With DFT-r2SCAN, we obtain for a (11-20)-oriented AlB2P3 surface (P3m1, #156) (6.8 Å thick film) a theoretical minimum direct band gap of 1.052 eV. Calculations on a (010)-oriented Ti2CN surface (C2/m, #12) (7.5 Å thick film) with DFT-r2SCAN yield a work function Φ of 3.53 eV. With rVV10, we obtain for a sheet of MnZnCl4 (C2/m) (2 layers) a CBM depth below vacuum of 4.74 eV. With r2SCAN+rVV10, we obtain for Sb2Se2Te (C2/m) a volume of 28.9 Å^3/atom. Experimentally, Sb2Se2Te (R3m) has a volume of 28.79 Å³/atom (diffraction). With HSEsol, we obtain for Sc2GeHfO7 (Cm) a theoretical band-gap energy of 6.15 eV. Calculations on a (001)-oriented cobalt monoboride surface (Pnma, #62) (7.7 Å thick film) with DFT (LDA) yield a mean density of states in a window of roughly ±0.2 eV centred on E_F of 0.704 states/eV per atom. With DFT-r2SCAN, we obtain for Be2GaTi3 (P-3m1, #164) a cell parameter a of 4.257 angstrom and a c-axis length of 5.230 angstrom. With DFT (LDA), we obtain for a (110)-oriented SnGeSe2 surface (Cmc21, #36) (12.5 Å thick film) a valence band maximum below the vacuum level of 4.72 eV. With DFT-PBE, we obtain for InB5N6 (P31m, #157) (remark: doubtful: it includes the strain energy of another functional's geometry) an energy of mixing ΔE_mix (reference states: InN and BN, both in space group P63mc) of 297.3 meV/atom. With DFT-PBEsol, we obtain for Ga2PAs (Cm, #8) a volume of 21.3 Å^3/atom. Calculations on Te_Cl in cubic antiperovskite lithium oxychloride (1-in-8 replacement) with DFT-PBEsol yield a net magnetic moment of the simulation cell (spin only) of 1 μB and a maximum local spin moment of 0.263 μB. Calculations on the (001) surface of ZrS2 (P21/c) (15.6 Å film) with DFT-PBEsol yield a valence band maximum below the vacuum level of 5.42 eV. When ZrS2 (P-3m1) is measured, the ionisation energy is 6.9 eV (single crystal, (001) face, photoemission threshold). Calculations on V_C^0 in ZrNbC2 (R-3m, #166) (supercell size: 28 atoms) with DFT-r2SCAN yield an average outward movement of the atoms coordinating the defect site of 0.097 angstrom and a greatest distance moved by any host atom of 0.127 angstrom. Calculations on a (11-20)-oriented MgZn2Te3 surface (P3m1, #156) (8.7 Å thick film) with DFT-PBEsol yield a valence band maximum below the vacuum level of 5.42 eV. Calculations on W5Mo (Cmmm) with PET-MAD-S 1.6 (machine-learned potential) yield a formation enthalpy of 0.00 eV atom⁻¹. Calculations on V_Te^0 (next to 3 Bi) in a sheet of MnBi2Te4 (supercell size: 28 atoms) with DFT-PBEsol (remark: doubtful) yield a CBM depth below vacuum of 4.39 eV.